## rhombohedral ordered Sc0.25Al0.75N (R3m)
mTASK results
computed band gap: 4.47 eV

## orthorhombic VMoPt4 (Pmmm), with the lattice vectors of NbMoPt4
PBEsol results
density of states within about 0.2 eV of the Fermi level: 0.690 states/eV per atom

## tetragonal Rb2Sc2F4Br3Cl (I4mm)
LDA results
volume: 23.2 Å³ per atom

## rhombohedral SrSi (R-3m), with the lattice vectors of SrAl
BEEF-vdW results
density of states within about 0.2 eV of the Fermi level: 0.628 states/eV per atom
mean Fermi velocity: 5.189 10⁵ m/s

## rhombohedral SrIrZnGa (R3m)
r2SCAN results
resistivity at 300 K: 33.5 μΩ cm

## monoclinic InAl2AsPSb (C2)
N12 results
remark: doubtful
hole mass (harmonic mean over directions): 0.320 m_e

## orthorhombic Ti2In (Cmcm), biaxially strained by -2.25% in the (001) plane
r²SCAN+SOC results
density of states within about 0.2 eV of the Fermi level: 0.794 states/eV per atom
energy relative to the unstrained cell: 15.72 meV/atom
mean in-plane stress, positive in tension: -6.493 GPa

## Lu2MnCo2 (Immm), on the lattice of Y2MnCo2
MACE-MPA-0 (machine-learned potential) results
remark: without LO-TO splitting
highest zone-center phonon frequency: 173 cm⁻¹

## cubic Sr2WAlO6 (Fm-3m)
PBEsol results
volume: 11.5 Å³ per atom

## Nb2AlN (R-3m)
HSE06 results
formation energy: -0.68 eV per atom

## tetragonal B7N4P3 (I-4m2)
PBEsol results
lowest optical phonon at the zone centre (negative if imaginary): 185.8 cm⁻¹
mean lattice thermal conductivity at 300 K: 114.5 W/(m K)
lattice thermal conductivity across the c axis at 300 K: 139.6 W/(m K)
mean lattice thermal conductivity at 300 K with a single isotope of each element: 124.0 W/(m K)

## tetragonal YAu2Ge2 (I4/mmm), under an applied pressure of 3 GPa
PBEsol results
volume: 18.9 Å³ per atom

## rhombohedral ordered InP0.4As0.2Sb0.4 (R3m)
optB86b-vdW results
computed band gap: 0.00 eV

## orthorhombic Pd3Sn (Pmmn), with the lattice vectors of Cu3Sn
LDA results
computed band gap: 0.00 eV

## La4Ga2Pb3Ge3 (C2)
r2SCAN results
mean distance from the Pb site to its 3 nearest neighbours: 2.873 Å

## L12 CrPt3 (Pm-3m), +1.5% biaxial strain in the (001) plane
r2SCAN results
lowest optical phonon at the zone centre (negative if imaginary): 110.9 cm⁻¹

## hexagonal HfNbCSb (P6_3mc)
r2SCAN results
formation energy: -0.70 eV per atom

## rhombohedral Y2SeH4 (R-3m), with the lattice vectors of Y2SH4
HSE06 results
computed smallest direct gap: 2.207 eV

## orthorhombic ordered Zn0.25Cd0.75Te (Amm2)
r2SCAN results
volume: 33.5 Å³ per atom

## cubic Nb (Fd-3m)
r2SCAN results
density of states within about 0.2 eV of the Fermi level: 0.964 states/eV per atom
Drude plasma energy (mean over directions): 4.000 eV
resistivity times mean free path, ρλ (mean over directions): 12.91 10⁻¹⁶ Ω m²
expt.: Nb (Im-3m): plasma energy 7.21 eV (from infrared Drude fit, optical), product of resistivity and mean free path 3.72 10⁻¹⁶ Ω m² (the material constant of Mayadas et al.)

## ScRh3B2 (P6/mmm), on the lattice of YRh3B2
SOGGA results
density of states within about 0.2 eV of the Fermi level: 0.406 states/eV per atom

## Hf2MoRu (P4/mmm)
r2SCAN results
lattice constant a: 3.252 Å
lattice constant c: 6.616 Å
density: 13.15 g/cm³
mean distance to the nearest neighbour: 2.821 Å

## trigonal InPt2Te3 (P-3m1)
PET-MAD-S 1.6 (machine-learned potential) results
lowest optical phonon at the zone centre (negative if imaginary): 41.07 cm⁻¹

## rhombohedral Ga5N3As2 (R3m)
r2SCAN results
lattice constant a: 3.499 Å
lattice constant c: 43.77 Å
density: 5.804 g/cm³
mean distance to the nearest neighbour: 2.067 Å
shortest distance from Ga to its first shell of neighbours: 1.930 Å
longest distance from Ga to its first shell of neighbours: 2.388 Å